1. YHfIr2 (space group P4/mmm): DFT-PBEsol volume 18 Å³/atom
2. HfMoGe (space group Pnma), +1% uniaxial strain along [010]: SevenNet-l3i5 (machine-learned potential) volume 17 Å³/atom
3. GeMg$_{2}$P$_{4}$Si (space group I-4): PBEsol+U volume 21 Å³/atom
4. t-HfO$_{2}$, external pressure of 2.5 GPa: PET-OMat-S+D3(BJ) (machine-learned potential) volume 11 Å³/atom [experiment: HfO2 (P21/c) at ambient pressure: volume 11.53 Å³/atom (diffraction)]
5. CuHg2GaSe4 (space group I-42m): r²SCANh volume 25 Å³/atom
6. AsB$_{4}$PSb$_{2}$ (space group R3m): DFT-PBEsol volume 15 Å³/atom
7. Ge8S3Se4Te (space group R3m): DFT-PBEsol (remark: doubtful: it relaxed to a cell whose proportions differ from the given one's by over 8%) volume 21 Å³/atom
8. ScZn$_{2}$ (space group P-3m1): vdW-DF3-opt2 volume 17 Å³/atom